NiCuAl [I4mm] was studied in PET-OMat-S (machine-learned potential), where its volume per atom equals 12.1 Å³ per atom.
Within r2SCAN+D4, rocksalt FNa [Fm3̄m, cubic] is found to have a volume per atom of 11.9 Å³ per atom. Experimentally, FNa (Fm-3m) has a volume of 12.44 Å³/atom (303 K, diffraction).
rocksalt SeSr [Fm3̄m, cubic] (at 4 GPa) was studied in PET-OMat-S (machine-learned potential), where its volume per atom equals 28.8 Å³ per atom. As measured, SeSr (Fm-3m) at ambient pressure has a volume of 30.23 Å³/atom (diffraction).
WMo2 [I4/mmm] was studied in PBE, where its volume per atom equals 15.9 Å³ per atom.
Within PBEsol, SnCN2 [R-3m] is found to have a volume per atom of 15.9 Å³ per atom.
Within PBEsol, intermetallic CuRhAl₂ [P4/mmm, tetragonal] is found to have a volume per atom of 13.1 Å³ per atom.
Within PET-OMat-S (machine-learned potential), ordered Sn₀.₅Ge₀.₅O₂ [Cmmm, orthorhombic] is found to have a volume per atom of 11.2 Å³ per atom.
Within PBEsol, Sc4As3P [Pm-3m] is found to have a volume per atom of 19.4 Å³ per atom.
B2 HfRu [Pm3̄m, cubic] was studied in PBE, where its volume per atom equals 17.1 Å³ per atom. Experiment gives HfRu (Pm-3m) a volume of 16.77 Å³/atom (diffraction).
B2NAs [P-4m2] (+1.5% uniaxial strain along [110]) was studied in PET-OMat-S (machine-learned potential), where its volume per atom equals 9.8 Å³ per atom.
α-Sc was studied in PW91, where its volume per atom equals 24.4 Å³ per atom. When it is measured, the volume is 25.00 Å³/atom (diffraction).
Within MEAM (force field), intermetallic CoNi₃Al₄ [Im3̄m, cubic] is found to have a volume per atom of 11.9 Å³ per atom.
Within r²SCAN, TaWMo2 [Fm-3m] is found to have a volume per atom of 16.2 Å³ per atom.
Within PBEsol, Si2GeSn [Fmm2] (-1% uniaxial strain along [010]) is found to have a volume per atom of 25.1 Å³ per atom.
Within r2SCAN+D4, rock-salt NaCl [Fm-3m] is found to have a volume per atom of 21.4 Å³ per atom. In the lab, it shows a volume of 22.42 Å³/atom (295 K, diffraction).
fcc Ca [Fm-3m] was studied in PBEsol, where its volume per atom equals 40.6 Å³ per atom. Experimentally, it has a volume of 43.34 Å³/atom (diffraction).
ordered Sc₀.₅Ga₀.₅N [R3̄m, rhombohedral] (at 4 GPa) was studied in PET-OMat-S (machine-learned potential), where its volume per atom equals 10.5 Å³ per atom.
zincblende OZn was studied in r2SCAN+rVV10, where its volume per atom equals 11.8 Å³ per atom. Experiment gives OZn (P63mc) a volume of 11.90 Å³/atom (293 K, diffraction).
Within PBEsol, beta-cristobalite O₂Si [I4̄2d, tetragonal] (+2% biaxial strain in the (001) plane) is found to have a volume per atom of 15.9 Å³ per atom. Experiment gives unstrained O2Si (P3121) a volume of 12.62 Å³/atom (diffraction).
Within PET-OMat-S (machine-learned potential), Li2AuGe [F-43m] is found to have a volume per atom of 15.3 Å³ per atom. Measurements on it find a volume of 14.68 Å³/atom (diffraction).
hexagonal B₂Ta was studied in PBEsol, where its volume per atom equals 9.1 Å³ per atom. In the lab, B2Ta (P6/mmm) shows a volume of 8.98 Å³/atom (diffraction).
fluorite-type H₂La (at 5 GPa) was studied in r²SCAN, where its volume per atom equals 14.1 Å³ per atom. When H2La (Fm-3m) at ambient pressure is measured, the volume is 15.17 Å³/atom (diffraction).
intermetallic TiCu [Pmma, orthorhombic] was studied in LDA, where its volume per atom equals 13.2 Å³ per atom. In experiments on TiCu (P4/mmm), the volume is 14.08 Å³/atom (diffraction).
Within LDA, B2 RuAl [Pm-3m] is found to have a volume per atom of 13.0 Å³ per atom. Measurements on it find a volume of 13.39 Å³/atom (diffraction).
Within PBEsol, fluorite-type ScH2 [Fm-3m] is found to have a volume per atom of 8.8 Å³ per atom. In experiments on ScH2 (Fm-3m), the volume is 9.12 Å³/atom (diffraction).
Within PET-OMat-S (machine-learned potential), GaN (gallium nitride) (-0.8% biaxial strain in the (11-20) plane) is found to have a volume per atom of 11.6 Å³ per atom. As measured, unstrained GaN (P63mc) has a volume of 11.52 Å³/atom (diffraction).
Within PBEsol, Nb3Rh [Pm-3n] is found to have a volume per atom of 16.7 Å³ per atom. Measurements on it find a volume of 16.73 Å³/atom (diffraction).
Within PBEsol, AlB2-type B₂Mo (at 16 GPa) is found to have a volume per atom of 8.2 Å³ per atom. Experiment gives B2Mo (P6/mmm) at ambient pressure a volume of 8.27 Å³/atom (diffraction).
AlBN₂ [R3m, rhombohedral] was studied in PET-MAD-S 1.6 (machine-learned potential), where its volume per atom equals 8.2 Å³ per atom.
Within PBE, C54 Si₂Ti [Fddd, orthorhombic] is found to have a volume per atom of 14.2 Å³ per atom. Experiment gives it a volume of 14.14 Å³/atom (diffraction).
ordered YCd₀.₅Hg₀.₅ [P4/mmm, tetragonal] was studied in PET-OMAD-S (machine-learned potential), where its volume per atom equals 24.8 Å³ per atom.
Pt2Si [I4/mmm] was studied in PET-MAD-S 1.6 (machine-learned potential) (remark: doubtful), where its volume per atom equals 15.4 Å³ per atom. As measured, it has a volume of 15.49 Å³/atom (diffraction).